With GGA-PBEsol, we obtain for FePd (No. 166) (-3% (0001) biaxial strain, out-of-plane dimension fixed) an avg. NN distance r<sub>NN</sub> of 2.599 Å, a shortest Pd nearest-neighbour distance of 2.599 Å and a first-shell Pd bond distance (max.) of 2.620 Å.
Calculations on SrCa<sub>3</sub>Si<sub>8</sub> (No. 21) (uniaxial strain ∥ [010]: -2.4%) with r2SCAN meta-GGA yield a length of lattice vector a of 6.164 Å, a b-axis length of 13.23 Å, a c of 6.174 Å, a ρ of 2.852 g/cc, an avg. NN distance r<sub>NN</sub> of 2.550 Å and a shortest Sr nearest-neighbour distance of 3.116 Å.
Experiment gives MoN (P63mc) a volume of 10.01 Å³/atom (diffraction). Calculations on δ1-MoN with r2SCAN meta-GGA yield a V/N of 10.1 Å³ per atom.
Calculations on ZrCl<sub>3</sub> (No. 193) with r2SCAN+rVV10 (remark: doubtful) yield a DOS within ~0.2 eV of E<sub>F</sub> of 0.288 states/eV per atom.
With r2SCAN meta-GGA, we obtain for InTe<sub>2</sub> (No. 164) ((001) biaxial strain, ε = +2%) a DOS within ~0.2 eV of E<sub>F</sub> of 0.553 states/eV per atom.
Experimentally, TaAl3 (I4/mmm) has a volume of 15.75 Å³/atom (293 K, diffraction). Calculations on D022 TaAl<sub>3</sub> with PET-MAD-S 1.6 (machine-learned potential) yield a V/N of 15.6 Å³ per atom.
With PET-OMat-S (machine-learned potential), we obtain for MgZn<sub>5</sub>Sb<sub>4</sub> (No. 111) a lowest optical phonon frequency at Γ (imaginary shown as negative) of -40.29 1/cm.
Experimentally, Si0.75Ge0.25 (diamond-type random alloy, Fd-3m) has a highest zone-centre phonon of 502 cm⁻¹ (film, 300 K, Raman scattering). With MACE-MPA-0 (machine-learned potential), we obtain for GeSi<sub>3</sub> (No. 156) (uniaxial strain ∥ [0001]: -1.6%) (remark: without LO-TO splitting) a maximum zone-center phonon frequency (no LO-TO splitting) of 403 1/cm.
In the lab, unstrained TaN (P-62m) shows a volume of 11.34 Å³/atom (diffraction). With DFT-LDA, we obtain for epsilon-TaN (No. 189) ((0001) biaxial strain, ε = -1%) a V/N of 10.8 Å³ per atom.
With PET-MAD-S 1.6 (machine-learned potential), we obtain for SbS<sub>2</sub> (No. 15) a V/N of 24.4 Å³ per atom.
Calculations on PbSiO<sub>4</sub> (No. 65) with GGA-PBEsol yield an avg. NN distance r<sub>NN</sub> of 1.857 Å, a length of lattice vector a of 6.463 Å, a b-axis length of 6.626 Å, a c of 3.032 Å and a Pb-site bond length averaged over the 6 nearest neighbours of 2.143 Å.
Calculations on ScBiMn<sub>2</sub>O<sub>6</sub> (No. 146) (uniaxial strain ∥ [0001]: +1.2%) with PBE0 yield a calculated electronic band gap of 1.33 eV.
Measurements on Ir (Fm-3m) find a C44 of 256 GPa (single crystal, 300 K), a Poisson's ratio of 0.26 (fcc, 298 K, annealed), a longitudinal speed of sound of 5.38 km/s (298 K), a transverse speed of sound of 3.14 km/s (cubic, 0 K) and a Debye temperature of 420 K (cubic). With GGA-PBE, we obtain for fcc Ir (Fm-3m) an elastic stiffness constant C<sub>44</sub> of 254.7 GPa, a Voigt-Reuss-Hill Poisson ratio ν<sub>VRH</sub> of 0.241, a longitudinal wave velocity of the polycrystalline aggregate of 5.409 km s⁻¹, a speed of sound (shear waves, polycrystal) of 3.160 km s⁻¹ and a Debye temperature Θ<sub>D</sub> from the average sound velocity of 427.7 K.
Calculations on TaVW<sub>2</sub> (No. 10) with GGA-PBE yield a lowest optical phonon frequency at Γ (imaginary shown as negative) of 131.8 1/cm.
Experimentally, unstrained HfSiO4 (I41/amd) has a highest zone-centre phonon of 1018 cm⁻¹ (Raman spectroscopy). Calculations on HfSiO4 (Cmmm) (+1.2% biaxial strain in the (001) plane) with PET-MAD-S 1.6 (machine-learned potential) (remark: without LO-TO splitting) yield a maximum zone-center phonon frequency (no LO-TO splitting) of 851 1/cm.
With PET-OMat-S (machine-learned potential), we obtain for Pb<sub>3</sub>SnTi<sub>2</sub>O<sub>9</sub> (No. 65) (P = 1.5 GPa) a V/N of 12.9 Å³ per atom.
With PET-OMAD-S (machine-learned potential), we obtain for HfWN<sub>2</sub> (No. 12) a V/N of 10.8 Å³ per atom.
Calculations on CrF<sub>2</sub> (No. 14) (+2.25% strain along [100], no Poisson relaxation) with GGA-PBE (remark: doubtful) yield a m<sub>h</sub>* (harmonic average over directions) of 6.447 m_e.
With GGA-PBEsol, we obtain for NaSnN (No. 186) (uniaxial strain ∥ [0001]: -1%) a static dielectric constant κ of 13.5.
Calculations on TaNbC<sub>2</sub> (No. 166) with GGA-PBEsol yield a DOS within ~0.2 eV of E<sub>F</sub> of 0.340 states/eV per atom and an average v<sub>F</sub> of 7.492 10⁵ m/s.
In the lab, Ag2S (P21/c) shows a volume of 18.90 Å³/atom (diffraction). With PET-MAD-S 1.6 (machine-learned potential), we obtain for Ag<sub>2</sub>S (No. 63) a V/N of 20.3 Å³ per atom.
With GW (G0W0 from PBE), we obtain for AsSbSTe2 (R3m) (at 1 GPa) (remark: doubtful: the step to a band edge, which was taken from another method's bands, may not hold here) a calculated electronic band gap of 0.32 eV.
In experiments on BN (F-43m), the Poisson's ratio is 0.15 (cubic), the Vickers hardness is 5000 kgf/mm² (cubic), the longitudinal speed of sound is 16000 m/s (zinc blende, orientational average, inelastic X-ray scattering), the transverse speed of sound is 10780 m/s, or 10.78 km/s (zincblende, orientational average, from measured elastic moduli) and the Debye temperature is 1700 K (zincblende, derived from infrared spectrum, infrared spectroscopy). Calculations on cubic BN with r2SCAN meta-GGA yield a Voigt-Reuss-Hill Poisson ratio ν<sub>VRH</sub> of 0.117, an empirically estimated Vickers hardness of 61.03 GPa, a longitudinal wave velocity of the polycrystalline aggregate of 16.29 km s⁻¹, a speed of sound (shear waves, polycrystal) of 10.73 km s⁻¹ and a Debye temperature Θ<sub>D</sub> from the average sound velocity of 1939 K.
With GGA-PBEsol, we obtain for Li<sub>2</sub>TaNbO<sub>6</sub> (No. 83) (remark: doubtful: it includes the strain energy of another functional's geometry) a formation energy per atom of -2.61 eV atom⁻¹.